Computed values

Task: estimate the revTPSS result for hcp Mg in P6$_{3}$/mmc, No. 194.
Answer: elastic modulus C$_{33}$ 67.9 GPa, elastic modulus C$_{44}$ 19.4 GPa and elastic modulus C$_{66}$ 18.9 GPa
In the lab, Mg (P63/mmc) shows a C33 of 61.6 GPa (single crystal, 298 K), a C44 of 16.42 GPa (single crystal, 298 K, adiabatic, ultrasonic pulse) and a C66 of 16.8 GPa ((C11-C12)/2 from experimental constants quoted from the AIP Handbook).

Q: What does HSE06+D3 give for Gd3Ga5O12 in Ia-3d?
A: The elastic modulus C$_{33}$ is 298 GPa, the elastic modulus C$_{44}$ is 92.4 GPa and the elastic modulus C$_{66}$ is 92.4 GPa.
Experimentally, it has a C44 of 90.4 GPa (garnet).

Q: What does PBE give for cubic UO$_{2}$?
A: The elastic modulus C$_{33}$ is 372 GPa, the elastic modulus C$_{44}$ is 67.1 GPa and the elastic modulus C$_{66}$ is 67.1 GPa.
As measured, it has a C44 of 60 GPa (fluorite).

Q: What does HSE06 give for chalcopyrite CuAlS$_{2}$ in I-42d, No. 122?
A: The elastic modulus C$_{33}$ is 115 GPa, the elastic modulus C$_{44}$ is 50.1 GPa and the elastic modulus C$_{66}$ is 49.3 GPa.

Q: What does PBE give for lacunar spinel GaV$_{4}$S$_{8}$ in F-43m, No. 216?
A: The elastic modulus C$_{33}$ is 124 GPa, the elastic modulus C$_{44}$ is 52.4 GPa and the elastic modulus C$_{66}$ is 52.4 GPa.

Q: What does HSEsol give for rock-salt EuO?
A: The elastic modulus C$_{33}$ is 208 GPa, the elastic modulus C$_{44}$ is 57.0 GPa and the elastic modulus C$_{66}$ is 57.0 GPa.
As measured, it has a C44 of 54.2 GPa (single crystal, 78 K, ultrasonic velocities).

Q: What does PBE0 give for YAlO3 in Pnma?
A: The elastic modulus C$_{33}$ is 389 GPa, the elastic modulus C$_{44}$ is 146 GPa and the elastic modulus C$_{66}$ is 171 GPa.

Task: estimate the SCAN result for K2NiF4-type Sr$_{2}$RuO$_{4}$.
Answer: elastic modulus C$_{33}$ 273 GPa, elastic modulus C$_{44}$ 66.6 GPa and elastic modulus C$_{66}$ 59.1 GPa
Experimentally, it has a C33 of 257.2 GPa (tetragonal layered perovskite, single crystal, 4 K, resonant ultrasound spectroscopy), a C44 of 69.5 GPa (tetragonal layered perovskite, single crystal, 4 K, resonant ultrasound spectroscopy) and a C66 of 61.2 GPa (300 K, resonant ultrasound spectroscopy).